When SnGeO4 (space group P21/c) is calculated with PET-MAD-S 1.6 (machine-learned potential), the volume is 9.8 Å³/atom.
When Co2Pd4Si3 (space group #38) (non-spin-polarized) is calculated with PBEsol, the volume is 12.8 Å³/atom.
When Mg3Ni4Si3 (space group #6) is calculated with PBEsol, the volume is 14.0 Å³/atom.
When ordered HgSe0.5Te0.5 (space group #156) (under uniaxial strain of -2.4% in the [11-20] direction) is calculated with Stillinger-Weber (force field), the volume is 30.6 Å³/atom.
When Pb3SnSe4 (space group #221) is calculated with LDA, the volume is 26.6 Å³/atom.
When InGa2AlP4 (space group Cm) is calculated with PET-OMat-S (machine-learned potential), the volume is 22.2 Å³/atom.
We ran PBEsol on ZnSe (zinc selenide) (+3% biaxial strain parallel to (001)) and found that its volume is 22.8 Å³/atom. When unstrained ZnSe (F-43m) is measured, the volume is 22.76 Å³/atom (diffraction).
When Ga2In3P3As2 (space group #160) (P = 4 GPa) is calculated with PBEsol, the volume is 23.1 Å³/atom.
We ran r²SCAN on NaCa2Sb3O10 (space group P4/mmm) and found that its volume is 13.8 Å³/atom.
We ran PET-OMat-S (machine-learned potential) on layered perovskite MoSr2O4 (under uniaxial strain of -2.4% in the [100] direction) and found that its volume is 14.8 Å³/atom.
When AgAu3Pd2 (space group #12) (-0.5% biaxial strain parallel to (001)) is calculated with SevenNet-l3i5 (machine-learned potential), the volume is 17.1 Å³/atom.
When WZrHf2N4 (space group #156) (P = 5 GPa) is calculated with PET-OMat-S (machine-learned potential), the volume is 11.5 Å³/atom.
When SnNiAg2 (space group #225) is calculated with PBE, the volume is 17.3 Å³/atom.
We ran r²SCAN on D022 Al3Mo (under uniaxial strain of +1.6% in the [110] direction) and found that its volume is 15.0 Å³/atom. In the lab, unstrained Al3Mo (Cm) shows a volume of 15.11 Å³/atom (diffraction).
We ran PBE on Co3IrGeSi3 (space group #146) and found that its volume is 12.0 Å³/atom.
We ran SevenNet-0 (machine-learned potential) on CdZnSSe (space group Pmm2) (+1.6% biaxial strain in the (001) plane) and found that its volume is 25.0 Å³/atom.
When Mg3Cd4SeTe6 (space group #160) is calculated with PET-MAD-S 1.6 (machine-learned potential), the volume is 33.6 Å³/atom.
When SnPbBa2O6 (space group #123) (+1% biaxial strain parallel to (001)) is calculated with SevenNet-l3i5 (machine-learned potential), the volume is 15.9 Å³/atom.
We ran PBE on MoO2Se (space group #123) (P = 10 GPa) and found that its volume is 17.1 Å³/atom.
When ordered Zn0.25Cd0.75Te (space group #215) is calculated with MACE-MPA-0 (machine-learned potential), the volume is 34.9 Å³/atom.
When ordered Sn0.2Ge0.8 (space group #119) is calculated with GFN1-xTB (tight binding), the volume is 25.8 Å³/atom.
When ordered Hf0.5Ti0.5Te2 (space group #7) is calculated with PBE, the volume is 27.6 Å³/atom.
When B11 CuTi is calculated with MACE-MPA-0 (machine-learned potential), the volume is 14.4 Å³/atom. Experiment gives it a volume of 14.22 Å³/atom (diffraction).
When wurtzite copper(I) iodide (under uniaxial strain of +1.6% in the [0001] direction) is calculated with LDA, the volume is 26.4 Å³/atom. In the lab, unstrained CuI (P63mc) shows a volume of 28.51 Å³/atom (diffraction).
We ran PBE on Si2GeC (space group #156) and found that its volume is 15.5 Å³/atom.
We ran PBEsol on Al2MnTe4 (space group #42) (-0.8% biaxial strain parallel to (001)) and found that its volume is 29.9 Å³/atom.
We ran PBE on LiLaSn2O6 (space group I-42m) and found that its volume is 13.1 Å³/atom.
We ran LDA on Ga10Ni2ScY (space group #47) and found that its volume is 15.8 Å³/atom.
When NiFe7 (space group #229) (-1.6% biaxial strain parallel to (111)) is calculated with EAM (force field), the volume is 11.2 Å³/atom.
We ran PET-OMAD-S (machine-learned potential) on CdTi2Si (space group #139) and found that its volume is 15.9 Å³/atom.
We ran rev-vdW-DF2 on Ru (ruthenium) and found that its volume is 13.8 Å³/atom. When it is measured, the volume is 13.57 Å³/atom (diffraction).
When double perovskite BYNO (+1% biaxial strain parallel to (111)) is calculated with r²SCAN, the volume is 15.3 Å³/atom. As measured, unstrained Ba2YNbO6 (Fm-3m) has a volume of 14.99 Å³/atom (diffraction).